DFT results

WC run on Au4InBi [R3] finished: ΔEf = 0.0 eV per atom
PBE run on TeMoO6 [P4mm] (remark: doubtful) finished: ΔEf = -1.3 eV per atom
r²SCAN+rVV10 run on HfTiSi4 [Amm2] (remark: doubtful: it includes the strain energy of another functional's geometry) finished: ΔEf = -0.6 eV per atom
r²SCAN run on Zr2Nb2WRe [C2/m] finished: ΔEf = -0.2 eV per atom
LDA run on CuAl5Se8 [F-43m] finished: ΔEf = -0.8 eV per atom
rSCAN run on HfSiO4 (hafnium(IV) silicate) [P6_3mc] (remark: doubtful: it includes the strain energy of another functional's geometry) finished: ΔEf = -3.3 eV per atom [lab value: HfSiO4 (I41/amd): formation enthalpy = -2050 kJ/mol (powder, 298 K, drop solution calorimetry)]
PBEsol run on ordered Ga1.5Al0.5NP [P3m1] finished: ΔEf = -0.3 eV per atom
revPBE run on HfMoN2 [P4/nmm] (remark: doubtful: it includes the strain energy of another functional's geometry) finished: ΔEf = -0.7 eV per atom